Simulation summary

According to PBE+D3(BJ), a 2D sheet of InSbTe3 in R3m (2L) has an average nearest-neighbor distance of 2.972 Å, a thickness between the outermost atoms of 16.91 Å and an average spacing between neighboring layers of 9.803 Å.

According to PET-OMat-S (machine-learned potential), a neutral Ga-on-Se antisite in a sheet of GaSe (36-atom cell, Se-rich) has a formation enthalpy of 4.1 eV.

At the PBEsol level, L10 NiFe in P4/mmm shows a mean density of states in a window of roughly ±0.4 eV centred on EF of 0.803 states/eV per atom, a degree of spin polarisation around EF of -28.01 % and a largest atomic spin magnetic moment of 2.525 μ_B. As measured, NiFe (alloy, Fm-3m) has an ordered moment of 2.6 μB (for Fe, neutron diffuse scattering).

According to PBE, the (010) surface of NaLaNi2O4 in Amm2 (3.6 Å film) has a mean density of states in a window of roughly ±0.2 eV centred on EF of 0.308 states/eV per atom, a degree of spin polarisation around EF of -3.87 % and a largest atomic spin magnetic moment of 0.230 μ_B.

At the r2SCAN+D3(BJ) level, a sheet of VSe2 in P-3m1 (3 layers) shows a WF of 5.2 eV. Measurements on VSe2 (P-3m1) find a work function of 5 eV (film, 1 layer, 300 K, synchrotron photoemission).

At the PBEsol level, a (001) slab of rock-salt zinc oxide in Fm-3m (4.3-Å-thick slab) shows an E_vac − E_CBM of 4.5 eV. Experimentally, ZnO (P63mc) has an electron affinity of 4.35 eV (approximate).

At the PBEsol level, a (11-20) slab of α-manganese telluride (8.4-Å-thick slab) (remark: not the ground state) shows a mean density of states in a window of roughly ±0.4 eV centred on EF of 0.747 states/eV per atom, a degree of spin polarisation around EF of 8.09 % and a largest atomic spin magnetic moment of 3.882 μ_B.

According to MACE-MPA-0+D3(BJ) (machine-learned potential), zirconium titanate (ZrTiO4) in C2/m has a mean atomic volume of 14 Å³/atom.